First-principles data

SnTiSe3Te, 2D sheet by PET-OMat-S (machine-learned potential) -> E_form -0.6 eV atom⁻¹
LuGaYN3 [Imm2] by RPBE -> direction-averaged hole mass mh (harmonic mean) 0.392 m0
SnHfS3 [Pnma], under uniaxial strain of -1% in the [010] direction by DFT-PBEsol -> average volume per atom 23 Å^3/atom; vs measured: unstrained SnHfS3 (Pnma): volume 23.42 Å³/atom (diffraction)
CoCu2 [I4/mmm], +3.6% shear strain between [001] and [100] by DFT-PBE -> calculated band gap 0.0 eV
YSc6InN8 [C2/m], +2.4% uniaxial deformation along [001], cell otherwise fixed by DFT-PBE -> mean nearest-neighbour distance 2.263 Å, d_min(N–first shell) 2.218 Å, maximum distance from N to its first-shell neighbors 2.410 Å
Al [Im-3m] by revPBE+D3(BJ) (remark: doubtful) -> mean Fermi velocity ⟨vF⟩ 16.13 10⁵ m/s
OsFe3B4 [Pm] by DFT-PBE -> average volume per atom 9 Å^3/atom
Cd2SSe [P4/mmm] by r²SCAN+D4 (remark: doubtful: the gap is so narrow that the bands may be crossed or inverted) -> calculated minimum vertical band gap 1.103 eV
HZO [P-4m2], under uniaxial strain of +0.8% in the [001] direction by DFT-PBEsol -> energy relative to the unstrained structure 0.544 meV/atom, tension-positive uniaxial stress 2.381 GPa
GeSi2N4 [Cc], -2.4% uniaxial deformation along [010], cell otherwise fixed by GFN1-xTB (tight binding) -> calculated band gap 3.9 eV
TaMoGeSi3 [P4mm] by DFT-PBE (remark: doubtful: it includes the strain energy of another functional's geometry) -> E_form -0.3 eV atom⁻¹
Ga2TeSe [P63mc], +3% biaxial strain in the (0001) plane by PBE+D3(BJ) (remark: without LO-TO splitting) -> highest optical phonon frequency at Γ 278 1/cm
Ag3Ga3S2Se4, sheet by DFT-PBEsol -> mean nearest-neighbour distance 2.370 Å, vertical height h between the lowest and highest atoms 6.519 Å, lattice parameter a 3.808 Å, b 17.01 Å, mean distance between the silver site and the 4 closest atoms 2.605 Å
SbAlPAs [R3m] by DFT (LDA) -> E_form 0.0 eV atom⁻¹
LiNbO3-type lithium tantalate, under uniaxial strain of -1.5% in the [11-20] direction by PET-MAD-S 1.6+D3(BJ) (machine-learned potential) -> lowest Γ-point phonon frequency excluding acoustic modes (imaginary reported as negative) 148.5 1/cm
HfPtSe4 [P2/m], +3% (100) biaxial strain by PET-OMat-S+D3(BJ) (machine-learned potential) -> energy relative to the unstrained structure 13.35 meV/atom, average in-plane stress (σxx + σyy)/2 (tensile > 0) 3.051 GPa
Pb2SnO4 [P42/mbc], at 6 GPa by DFT (LDA) -> calculated band gap 2.0 eV
ScGa2BN4 [Pm] by DFT-PBE -> me* 0.27 m0
GaSc2AlN4 [P2/m] by DFT-PBE -> lowest Γ-point phonon frequency excluding acoustic modes (imaginary reported as negative) 136.7 1/cm
TiHfC2 [R3m] by DFT-PBE -> E_form -0.2 eV atom⁻¹
Al6N5P [P3m1], +1% (0001) biaxial strain by RPBE -> N(E) within ~0.4 eV of EF 0.058 states/eV per atom
Ba3VO5 [I4/mcm] by PBE+U -> E_form -2.9 eV atom⁻¹
Ga2InN3 [R3], under uniaxial strain of +0.8% in the [0001] direction by DFT (r2SCAN) -> direction-averaged hole mass mh (harmonic mean) 0.337 m0, energy relative to the unstrained structure 0.684 meV/atom, tension-positive uniaxial stress 2.286 GPa
Mo4Nb2N3 [C2/m] by SCAN -> calculated band gap 0.0 eV
WMoO4 [P-3m1] by DFT (r2SCAN) -> calculated minimum vertical band gap 1.393 eV
calcite-type gallium borate by MACE-MPA-0 (machine-learned potential) -> modulus of rigidity (Hill average) 98.67 GPa, E_Hill 251.2 GPa, C11 392.4 GPa, C12 145.1 GPa, C13 88.92 GPa, C33 273.0 GPa
TaW2N3 [P-6m2], under uniaxial strain of -1% in the [0001] direction by DFT-PBEsol -> N(E) within ~0.4 eV of EF 0.380 states/eV per atom, energy relative to the unstrained structure 2.161 meV/atom, tension-positive uniaxial stress -6.497 GPa
cubic hafnium oxide by revPBE -> calculated minimum vertical band gap 3.837 eV; vs measured: HfO2 (phase not stated): smallest direct gap 5.9 eV
CdHgTe2 [Cm], ordered, space group Cm, 56% unlike pairs by DFT (r2SCAN) -> relative energy vs. the Cm ordering with 39% heteroatomic pairs 0.949 meV/atom
GaInAsBi [P3m1], +2% (11-20) biaxial strain by PET-OMat-S (machine-learned potential) -> energy relative to the unstrained structure 6.128 meV/atom, average in-plane stress (σxx + σyy)/2 (tensile > 0) 1.525 GPa
CaCu5-type LaCo5 [P6/mmm], +1.5% biaxial strain in the (0001) plane by WC -> magnetic moment per atom 1.2 Bohr magnetons per atom; vs measured: unstrained LaCo5 (P6/mmm): saturation moment per atom 1.22 μB
NaBiRu2O6 [P4mm] by MACE-MPA-0 (machine-learned potential) -> lowest Γ-point phonon frequency excluding acoustic modes (imaginary reported as negative) -45.50 1/cm